Calculated properties

Calculations on intermetallic RhPtNiAl<sub>3</sub> [Amm2, no. 38] with MACE-MPA-0 (machine-learned potential) yield a cell volume per atom of 13.5 Å3/atom. With DFT (r2SCAN), we obtain for beta-lithium aluminate a cell volume per atom of 10.0 Å3/atom. In the lab, LiAlO2 (P41212) shows a volume of 10.43 Å³/atom (345 K, diffraction). Calculations on a neutral Li vacancy (2-fold site) in Li3N [P6/mmm] (32-atom cell, N-rich) with SevenNet-0+D3(BJ) (machine-learned potential) yield a ΔE<sub>f</sub> of 1.81 eV. Calculations on Si<sub>8</sub>C<sub>7</sub>N [Fmm2, no. 42] (closely spaced dopants) with PET-OMat-S+D3(BJ) (machine-learned potential) yield an energy change ΔE on forming the pair from isolated defects of 1.070 eV. Calculations on a (11-20)-oriented surface of cesium rubidium fluoride CsRbF<sub>2</sub> [R-3m, no. 166] (film thickness 6.3 Å) with DFT (PBE) yield an electron affinity of 1.10 eV. Calculations on rock-salt lead selenide [Fm-3m, no. 225] with DFT (r2SCAN) yield a cell volume per atom of 29.5 Å3/atom. Experiment gives PbSe (Fm-3m) a volume of 28.71 Å³/atom (diffraction). With PET-MAD-S 1.6 (machine-learned potential), we obtain for InAl3Ga2N6 [Cm] a heat of formation of -1.04 eV per atom. Calculations on a 2D sheet of beta-gallium selenide (N = 3 layers) with HSE06@PBE yield a computed energy gap of 2.15 eV. Measurements on GaSe (P63/mmc) find a band gap of 2.3 eV (film, 3 layers, 77 K, scanning tunnelling spectroscopy). Calculations on a (11-20)-oriented rhombohedral germanium telluride surface (film thickness 12.5 Å) with DFT (PBE) yield an electron affinity of 4.05 eV. In experiments on GeTe (R3m), the electron affinity is 4.2 eV (2e+20 carriers per cm³, from Al-Al2O3-GeTe junction, tunnelling). Calculations on a (010)-oriented film of Ga<sub>2</sub>AlNP<sub>2</sub> (thickness: approx. 7 Å, indexing: ordered cell) with SCAN yield an electron affinity of 3.76 eV. Calculations on ReSSe [P-6m2, no. 187] with DFT (PBE) yield a near-Fermi-level density of states (DOS, window half-width ≈ 0.4 eV) of 0.765 states/eV per atom. Calculations on the (010) surface of TiVO4 [Cmmm] (9.8 Å film) with DFT (PBEsol) yield an average nearest-neighbor distance of 1.876 Å, an extent of the slab's atomic coordinates along the surface normal of 8.877 Å and a separation of the closest pair of atoms of 1.784 Å. Calculations on a (1 1 0)-oriented surface of barium silver antimonide Ba<sub>2</sub>AgSb [Fm-3m, no. 225] (film thickness 5.9 Å) with PBE+D3(BJ) (remark: doubtful: the gap is so narrow that the bands may be crossed or inverted) yield a computed direct gap E<sub>g</sub>,dir of 0.650 eV. Calculations on a neutral Bi vacancy in KBiS2 [R-3m] (28-atom cell, from the pure elements) with LAK (remark: doubtful: it includes the strain energy of another functional's geometry) yield a ΔE<sub>f</sub> of 4.96 eV. With HSE03, we obtain for As substituting for S in a sheet of GeS (1 in 16) a computed largest eigenvalue gap in the neighborhood of the Fermi level of 1.196 eV, a computed HOMO-LUMO energy gap ΔE<sub>HL</sub> of 0.000 eV and a maximum local spin moment of 0.131 Bohr magnetons. Calculations on a Pt atom occupying a Mn lattice site in manganese vanadium oxide MnVO<sub>4</sub> [Cmmm, no. 65] (1/4 substitution) with RPBE (remark: doubtful) yield a total spin magnetic moment of the cell of 11.39 Bohr magnetons. With DFT (PBEsol), we obtain for the (001) surface of rock-salt NbC [Fm-3m] (11.1 Å film) a vacuum work function of 3.78 eV. Experiment gives NbC (Fm-3m) a work function of 3.8 eV. With DFT (PBEsol), we obtain for Al<sub>3</sub>In<sub>2</sub>As<sub>3</sub>Sb<sub>2</sub> [Cm, no. 8] a cell parameter a of 14.12 Å, a unit-cell edge length b of 4.264 Å and a c-axis lattice parameter of 10.41 Å. Calculations on the zirconium palladium telluride ZrPdTe<sub>4</sub> [C2/m, no. 12] with MACE-MPA-0 (machine-learned potential) yield a cell volume per atom of 29.7 Å3/atom. With DFT (PBEsol), we obtain for the zirconium titanium silicide ZrTiSi<sub>2</sub> [Pmn2<sub>1</sub>, no. 31] a near-Fermi-level density of states (DOS, window half-width ≈ 0.4 eV) of 0.380 states/eV per atom. Calculations on a neutral Ti interstitial in Ti3PtSi4 [Pm] (32-atom cell, from the pure elements) with SevenNet-l3i5 (machine-learned potential) yield a ΔE<sub>f</sub> of 1.74 eV. Calculations on a (11-20)-oriented Y<sub>3</sub>C<sub>2</sub>I surface [P-3m1, no. 164] (film thickness 3.7 Å) with DFT (r2SCAN) yield an IP of 1.97 eV. Calculations on a (11-20)-oriented surface of hafnium tungsten carbide HfWC [P3m1, no. 156] (film thickness 7.7 Å) with DFT (PBEsol) yield an average nearest-neighbor distance of 2.100 Å, an extent of the slab's atomic coordinates along the surface normal of 6.284 Å and a separation of the closest pair of atoms of 1.991 Å. Calculations on a neutral Ir-on-Pd antisite defect (7-fold site) in iridium palladium nickel germanide IrPd<sub>2</sub>NiGe<sub>2</sub> [P2<sub>1</sub>/m, no. 11] (24-site supercell, all Δμ = 0 relative to the elemental phases) with DFT (LDA) (remark: doubtful: it includes the strain energy of another functional's geometry) yield a ΔE<sub>f</sub> of 1.24 eV.